YSi₂ (space group C2/m) by PET-MAD-S 1.6 (machine-learned potential) => mean atomic volume 19.9 A^3/atom [experiment: YSi2 (P6/mmm): volume = 17.71 Å³/atom (diffraction)]
C₅H₉NSe₃S (space group P1) by rVV10 => mean atomic volume 13.0 A^3/atom
Al₃Zn₂NiY₃ (space group P6̄2m), uniaxial strain ∥ [0001]: +1% by r2SCAN meta-GGA => mean atomic volume 19.5 A^3/atom
Ti3Pt12Cu (space group P4/mmm) by DFT (PBEsol) => mean atomic volume 14.6 A^3/atom
Be8CoIrAl2 (space group P-4m2), -0.5% uniaxial strain along [100] by DFT (PBEsol) => mean atomic volume 9.0 A^3/atom
Bi₂SSe₂ (space group R3m) by rev-vdW-DF2 => mean atomic volume 28.0 A^3/atom
La2Ir4GeSi3 (space group P-4m2), -1.2% biaxial strain in the (001) plane by DFT (PBEsol) => mean atomic volume 17.4 A^3/atom
γ′-AlCu₃ by r2SCAN meta-GGA => mean atomic volume 12.1 A^3/atom
MgZrPdZn (space group F-43m) by MS-B86bl => mean atomic volume 17.4 A^3/atom
ordered InAs₀.₈₇₅Sb₀.₁₂₅ (space group R3), uniaxial strain ∥ [112̄0]: -1.5% by DFT (PBEsol) => mean atomic volume 26.1 A^3/atom
Pb2Zn2S3Te (space group Amm2), at 1 GPa by r2SCAN meta-GGA => mean atomic volume 27.2 A^3/atom
HfPb₂O₄ (space group I4/mmm), pressure: 15 GPa by MACE-MPA-0+D3(BJ) (machine-learned potential) => mean atomic volume 14.3 A^3/atom